Calculated properties

Measurements on NbC (Fm-3m) find a volume of 11.16 Å³/atom (diffraction). rock-salt NbC in Fm-3m was studied in B3LYP, where its volume equals 11.4 Å³ per atom.